Formula  Symmetry  Method  Mean atomic volume [Å³ per atom]  expt.
Ti₄N₃H  Pm3̄m  DFT (r2SCAN)  9.4  -
Zr₆OsPb₂  Cmcm  DFT (r2SCAN)  22.6  -
KNa₂In₂As₃  P4̄m2  DFT (r2SCAN)  27.1  -
SrCu₂O₄  Ibam  DFT (PBEsol)  13.7  -
zinc(II) fluoride  I4₁/amd  DFT (r2SCAN)  12.8  ZnF2 (P42/mnm): volume 11.55 Å³/atom (diffraction)
Th₃C₂As  P6₃/mmc  DFT (r2SCAN)  22.1  -
scandium sesquitelluride  Immm  r2SCAN+rVV10  30.0  Sc2Te3 (Fddd): volume 29.41 Å³/atom (298 K, diffraction)
hafnium carbodiimide  C2/m  DFT (r2SCAN)  13.0  -